Within GFN1-xTB (tight binding), 3C-SiC (F-43m) is found to have a relative energy vs. the P3m1 polymorph of -489.7 meV atom⁻¹.
Within PET-OMAD-S (machine-learned potential), RhCuAl4 (P4/mmm) is found to have a C<sub>44</sub> of 49.50 GPa.
K2S3 (Cmc21) (+3% biaxial strain in the (001) plane) was studied in r²SCAN+D3(BJ)-ATM, where its V/N equals 27.5 A^3/atom. Experimentally, unstrained K2S3 (Cmc21) has a volume of 27.08 Å³/atom (diffraction).
A two-dimensional structure of MoO<sub>2</sub>Br<sub>2</sub> (molybdenum dibromide dioxide) (ε<sub>biax</sub> = -0.5% in plane) was studied in PBE, where its E(ε) − E(0) equals 0.403 meV atom⁻¹ and its avg. in-plane σ<sub>2D</sub> (tension > 0) equals -0.302 N/m.
Br1 Mn2 P1 (#160) (at a pressure of 6 GPa) was studied in rev-vdW-DF2, where its V/N equals 17.0 A^3/atom.
Within PBEsol, cristobalite-type boron phosphate (#82) is found to have a lowest q = 0 optical phonon frequency ν<sub>opt</sub> (minus sign if imaginary) of 225.3 cm-1.
Ba2 Fe1 Hg1 O4 (#123) was studied in SevenNet-l3i5 (machine-learned potential) (remark: doubtful: it relaxed to a cell whose proportions differ from the given one's by over 8%), where its V/N equals 18.3 A^3/atom.
Within PBEsol, RuNiSi2 (P21) (-3% uniaxial strain along [001], other dimensions held) is found to have an average nearest-neighbor distance ⟨d<sub>NN</sub>⟩ of 2.338 angstrom, a shortest Ru–neighbor distance in the first coordination shell of 2.362 angstrom and a longest Ru bond length in the first coordination shell of 2.882 angstrom.
A two-dimensional structure of GeSe (germanium selenide) (uniaxially strained by +3% along a shortest lattice vector, transverse dimensions unchanged) was studied in PBEsol, where its average nearest-neighbor distance ⟨d<sub>NN</sub>⟩ equals 2.497 angstrom, its thickness between the outermost atoms equals 2.625 angstrom, its shortest Se–neighbor distance in the first coordination shell equals 2.497 angstrom and its longest Se bond length in the first coordination shell equals 2.698 angstrom.
Within PW91, Al1 Mo6 Pt1 (#200) is found to have a DOS near E<sub>F</sub> (about ±0.2 eV) of 0.536 states/eV per atom.
Ge2 Ni3 Pt1 Si2 (#6) was studied in PET-OMat-S (machine-learned potential) (remark: without LO-TO splitting), where its highest Γ-point phonon frequency equals 387 cm-1.
Within PBE, BaSrSi4 (P2/m) is found to have a DOS near E<sub>F</sub> (about ±0.2 eV) of 0.273 states/eV per atom.
Al2 Cr1 Fe1 Ge2 (#115) was studied in TPSS, where its total magnetic moment per atom equals 0.48 μB/atom.
Within PBEsol, Ta2WC3 (C2/m) (+1.2% uniaxial strain along [010]) is found to have a cell parameter a of 13.56 angstrom, a b-axis lattice constant of 3.157 angstrom, a lattice parameter c of 6.189 angstrom, a mass density of 14.97 g/cm3, an average nearest-neighbor distance ⟨d<sub>NN</sub>⟩ of 2.193 angstrom and a shortest Ta–neighbor distance in the first coordination shell of 2.191 angstrom.
Within PBE, Hf1 N3 Nb1 Zr1 (#107) (biaxial ε<sub>∥</sub> = +1.6%, (001) plane) is found to have a calculated band gap of 0.00 eV.
Co2 Fe1 Mn1 (#99) (uniaxial [100] strain of -1%) was studied in r²SCAN, where its total magnetic moment per atom equals 2.24 μB/atom.